Calculated properties

At the PBEsol level, Ni2GaSb in Pmn2_1, No. 31 (remark: doubtful) shows a longest Ni–X distance (X = first-shell neighbor) of 3.017 Å.

According to PBE, ordered In0.8Al0.2P0.6As0.4 in R3m, No. 160 has an average volume per atom of 26.4 Å³ per atom.

Experiment gives Lu2O3 (Ia-3) a band gap of 5.5 eV. According to HSE06, lutetium oxide (Lu2O3) in R3m, No. 160 has a calculated direct gap Eg,dir of 4.358 eV.

According to PBEsol, a 2D sheet of SnPtTe4 has a workfunction of 4.73 eV.

According to PBEsol, a sheet of InGaS2 (remark: doubtful) has an electron affinity (EA) of 4.21 eV.

At the PBE level, antiperovskite Fe3RhN (+1% equibiaxial strain in (001)) shows a highest spin moment of any atom of 2.544 μB, an energy difference ΔE with respect to the unstrained lattice of 2.246 meV atom⁻¹ and a mean in-plane stress σ∥ (positive = tensile) of 3.239 GPa.

At the PBEsol level, NaLaTi2O6 in P4/mmm (+1.6% uniaxial strain along [110]) shows an average volume per atom of 11.6 Å³ per atom.

According to PBEsol, a 2D sheet of sodium hexachloroniobate (NaNbCl6) (-3% in-plane biaxial strain) has a lowest ω_opt(Γ) (< 0 if imaginary) of 18.28 cm⁻¹.

Experiment gives Ta2O5 (phase not stated) a formation enthalpy of -2090 kJ/mol (298 K). According to SevenNet-0+D3(BJ) (machine-learned potential), tantalum pentoxide (Ta2O5) in Pbam, No. 55 (remark: doubtful: it relaxed to a cell whose proportions differ from the given one's by over 8%) has a formation energy from the elements of -2.77 eV atom⁻¹.

When TiO2 (tetragonal) is measured, the Debye temperature is 758 K (4 K). At the PBEsol level, baddeleyite titanium dioxide shows an elastic-constant Debye temperature TD of 734.5 K.

In experiments on TlSe (I4/mcm), the smallest direct gap is 1.05 eV (along c, polarised optical measurement). According to PBE, tetragonal thallium monoselenide has a calculated direct gap Eg,dir of 0.721 eV.

At the PBE level, CdZnIn4O8 in F-43m (remark: doubtful) shows a hole effective mass (harmonic mean over directions) of 2.964 m0.